First-principles data

[HSE] La₂ScTiS₆ (lanthanum scandium titanium sulfide) (space group P2₁/c, no. 14): largest magnitude of the magnetisation integrated over one Ti-centred atomic sphere = 0.77 Bohr magnetons
[HSE] Ti2VO5(OH) (space group P21/c): largest magnitude of the magnetisation integrated over one V-centred atomic sphere = 1.51 Bohr magnetons
[HSE] InCrSbO₆ (space group P4₂nm, no. 102): largest magnitude of the magnetisation integrated over one Cr-centred atomic sphere = 1.75 Bohr magnetons
[HSE] Sr2Fe2O5 (space group Fmmm): largest magnitude of the magnetisation integrated over one Fe-centred atomic sphere = 3.93 Bohr magnetons, largest magnitude of the magnetisation integrated over one O-centred atomic sphere = 0.12 Bohr magnetons [experiment: Sr2Fe2O5 (Pnma): ordered moment = 4.5 μB (for Fe, 77 K)]
[HSE] PrFeO₃ perovskite (remark: 4f moments left out): largest magnitude of the magnetisation integrated over one Fe-centred atomic sphere = 3.98 Bohr magnetons [experiment: ordered moment = 4.14 μB (for Fe, 8 K, neutron powder diffraction)]
[HSE] Mn₅Ti₃O₁₆ (manganese titanium oxide) (space group Cm, no. 8): largest magnitude of the magnetisation integrated over one Mn-centred atomic sphere = 2.68 Bohr magnetons, largest magnitude of the magnetisation integrated over one O-centred atomic sphere = 0.11 Bohr magnetons
[HSE] Tl₅Mn₃Cl₁₂ (thallium manganese chloride) (space group P6̄2m, no. 189): largest magnitude of the magnetisation integrated over one Mn-centred atomic sphere = 4.46 Bohr magnetons
[HSE] MgV3(SO4)6 (space group P1): largest magnitude of the magnetisation integrated over one V-centred atomic sphere = 1.56 Bohr magnetons
[HSE] RbFeP₃O₉ (space group P1, no. 1): largest magnitude of the magnetisation integrated over one Fe-centred atomic sphere = 3.51 Bohr magnetons
[HSE] LiPa2O5 (space group C2/c): largest magnitude of the magnetisation integrated over one Pa-centred atomic sphere = 0.39 Bohr magnetons
[HSE] Fr₂KMo₃F₁₂ (francium potassium molybdenum fluoride) (space group R3̄m, no. 166): largest magnitude of the magnetisation integrated over one Mo-centred atomic sphere = 1.69 Bohr magnetons
[HSE] Na2CrBr4 (space group C2/m): largest magnitude of the magnetisation integrated over one Cr-centred atomic sphere = 3.59 Bohr magnetons
[HSE] ZnMn2CrO6 (space group P1): largest magnitude of the magnetisation integrated over one Mn-centred atomic sphere = 3.37 Bohr magnetons, largest magnitude of the magnetisation integrated over one Cr-centred atomic sphere = 2.41 Bohr magnetons
[HSE] LiCoPO₄ (space group C2/c, no. 15): largest magnitude of the magnetisation integrated over one Co-centred atomic sphere = 2.63 Bohr magnetons [experiment: LiCoPO4 (Pnma): ordered moment = 3.54 μB (for Co, at a low temperature, by neutron diffraction, on a single crystal)]
[HSE] BiMo₂F₁₁ (bismuth molybdenum fluoride) (space group Ibam, no. 72): largest magnitude of the magnetisation integrated over one Mo-centred atomic sphere = 1.14 Bohr magnetons
[HSE] YAcCr₂O₈ (yttrium actinium chromium oxide) (space group F222, no. 22): largest magnitude of the magnetisation integrated over one Cr-centred atomic sphere = 0.79 Bohr magnetons